PBE gives Ca₂ZnN₂ in I4/mmm (+2.4% uniaxial strain along [110]) (remark: without LO-TO splitting) a highest-frequency Γ mode without LO–TO splitting of 661 cm^-1.

MACE-MPA-0 (machine-learned potential) gives Ru₃Co₅Si₈ in Cm a Voigt–Reuss–Hill shear modulus of 93.69 GPa and a Hill-averaged Young's modulus of 239.6 GPa.

MACE-MPA-0 (machine-learned potential) gives Sr₂LaTaAs₄ in C2/m a formation energy per atom of -1.0 eV/atom.

MACE-MPA-0 (machine-learned potential) gives ScAu₂MnO₄ in P3̄m1 a lowest ω_opt(Γ) (< 0 if imaginary) of -69.48 cm^-1.

PBEsol predicts that TaN in P6₃/mmc has a volume of 11 Å³/atom. As measured, TaN (P6/mmm) has a volume of 11.31 Å³/atom (diffraction).

PET-MAD-S 1.6 (machine-learned potential) gives IrInP in F4̄3m (remark: without LO-TO splitting) a highest-frequency Γ mode without LO–TO splitting of 200 cm^-1.

PBEsol predicts that Li₃Ni₄NbO₈ in C2/m (no spin) has a calculated band gap of 0.0 eV.

PBEsol+D3 gives Zn₂SeTe in P3m1 an effective mass of electrons of 0.10 m_0.

r2SCAN gives Y₂MgP₂Br₂ in R3m (remark: doubtful) a hole conductivity effective mass (directional harmonic mean) of 1.707 m_0.

r2SCAN predicts that CoGe₂ in Cmce has a density of states within about 0.4 eV of the Fermi energy of 0.360 states/eV per atom.

rVV10 gives Sn₃GeO₄ in Cm (at 3 GPa) a volume of 16 Å³/atom.

MACE-MPA-0 (machine-learned potential) predicts that ScInN2 in R-3m has a lowest ω_opt(Γ) (< 0 if imaginary) of 93.09 cm^-1.

SevenNet-0 (machine-learned potential) predicts that SrCaTa₂O₆ in P4/mmm (remark: without LO-TO splitting) has a highest-frequency Γ mode without LO–TO splitting of 657 cm^-1.

r2SCAN+rVV10 gives TiS₂ in P6₃/mmc (-1.5% uniaxial strain along [0001]) a volume of 19 Å³/atom. Measurements on unstrained TiS2 (C2/m) find a volume of 39.12 Å³/atom (diffraction).

LDA predicts that Mn2Ge2Se3Te in Pm (-1.6% uniaxial strain along [100]) has a magnetic moment of 1.2 μB per atom.

rSCAN gives K3ClBr2 in P-6m2 (P-6m2 order with 19% unlike pairs) (remark: doubtful: it includes the strain energy of another functional's geometry) an energy relative to the P6̄m2 ordering with 38% unlike pairs of 1.528 meV per atom.